Simulation summary

With mTASK, we obtain for the (100) NaAg4Cl5 surface (space group I4/mmm) (film thickness 5.8 Å) (remark: doubtful: the cells may differ in a second way, such as a distortion that only some of them made, so their differences needn't come from the stated change) a conduction band minimum below the vacuum level of 2.3 eV. With mBEEF, we obtain for a neutral Ti-on-Ta antisite defect (site 1 of 2) in TiTa2NbC3 (space group R3m) (28 atoms per supercell, pure elements as reference) (remark: doubtful: it includes the strain energy of another functional's geometry) an E_form of -0.7 eV. With DFT (PBEsol), we obtain for the (11-20) surface of YRhAl4Ge2 (space group R-3m) (4.1 Å film) an electron work function of 4.0 eV. Calculations on CaRhN (space group P42/mmc) with r2SCAN+SOC yield a D(E) averaged from about 0.4 eV below to about 0.4 eV above E_F of 0.394 states/eV per atom. Calculations on the neutral In vacancy (site 4 of 6) in In6GaPAs6 (space group P1) (cell size N_atoms = 42) with DFT-LDA yield a net spin magnetic moment per cell of 1.063 μ_B and a maximum spin magnetic moment on a single atom of 0.537 μ_B. Calculations on the (11-20) Zr2Se surface (space group P63/mmc) (film thickness 6.9 Å) with DFT-LDA yield a D(E) averaged from about 0.2 eV below to about 0.2 eV above E_F of 1.015 states/eV per atom. Calculations on the (100) Y2Sb surface (space group P4/nmm) (film thickness 4.4 Å) with DFT-LDA (remark: doubtful: it includes the strain energy of another functional's geometry) yield an E_surf of 1.2 J/m². Calculations on the (10-10) NiAs-type magnesium selenide surface (film thickness 10.0 Å) with HSE06 hybrid DFT yield a calculated energy band gap of 3.0 eV. Experimentally, bulk MgSe (zincblende, F-43m) has a band gap of 4.0 eV. With DFT (PBEsol), we obtain for V substituting for Cd in Ag2CdSiS4 (space group Pmn21) (1 in 4) a calculated E_LUMO − E_HOMO of 0.033 eV. Calculations on a neutral Co vacancy (next to 10 Co and 2 Rh) in RhCo8 (space group I4/mmm) (27-atom cell, Rh-rich) with GAM (remark: doubtful: it includes the strain energy of another functional's geometry) yield an E_form of 2.3 eV. With r2SCAN meta-GGA, we obtain for a vanadium-on-Ga substitution in MAX-phase Ti2GaN (1 out of 8) a unit-cell edge length a of 2.989 Å, a c of 13.36 Å, an average distance from the impurity site to the 12 nearest atoms of 2.892 Å and a change in cell volume per atom of 0.183 %. With DFT-LDA, we obtain for AuSn2 (space group C2/c) a calculated energy band gap of 0.0 eV. Experiment gives AuSn2 (Pbca) a band gap of 0 eV (a metal, no gap). With HSE06 hybrid DFT, we obtain for the neutral Ge vacancy (site 6 of 8) in Sn5Ge8Si (space group Cm) (42 atoms per supercell, pure elements as reference) (remark: doubtful: it includes the strain energy of another functional's geometry) an E_form of 1.9 eV. With SCAN, we obtain for HfFeNiSi2 (space group I-4m2) a D(E) averaged from about 0.4 eV below to about 0.4 eV above E_F of 0.489 states/eV per atom. Calculations on Co3Ag2Cu2 (space group R3m) with EAM (force field) (remark: without LO-TO splitting) yield a maximum zone-center phonon frequency (no LO-TO splitting) of 281 1/cm. Calculations on the neutral Ir vacancy (site 1 of 3) in La2Ir4CuGa3 (space group P-4m2) (30 atoms per supercell, pure elements as reference) with optB88-vdW (remark: doubtful: it includes the strain energy of another functional's geometry) yield an E_form of 1.1 eV. With DFT (PBEsol), we obtain for a neutral P-on-Al antisite (site 2 of 3) in Al6P5Sb (space group C2) (36-atom cell, from the pure elements) an E_form of 2.4 eV. Calculations on a sheet of CoPtSe4 (space group P2/m) (3 layers) with DFT-LDA yield an electron work function of 5.7 eV. Calculations on CrRu5Si4 (space group P4/mmm) with DFT (PBEsol) (remark: not the ground state; without LO-TO splitting) yield a maximum zone-center phonon frequency (no LO-TO splitting) of 469 1/cm. Calculations on IrAl2O6 (space group P42/mnm) with DFT (PBEsol) yield a D(E) averaged from about 0.4 eV below to about 0.4 eV above E_F of 0.429 states/eV per atom. With HSE06 hybrid DFT, we obtain for Zr4TiN5 (space group R-3m) a D(E) averaged from about 0.4 eV below to about 0.4 eV above E_F of 0.290 states/eV per atom. Calculations on the (0001) surface of RhPt3Sb8 (space group R-3) (3.7 Å film) with r2SCAN meta-GGA yield an E_surf of 0.7 J/m². Calculations on UBiTe (space group P4/nmm) with r2SCAN meta-GGA yield a net spin moment of 0.9 μB/atom. When it is measured, the saturation moment per atom is 0.7333 μB (single crystal, along c, 2 K, VSM magnetisation against field). With MACE-MPA-0 (machine-learned potential), we obtain for neutral Li at an interstitial site in Pb3SnSe4 (space group I4/mmm) (32 atoms per supercell, pure elements as reference) an E_form of -0.7 eV.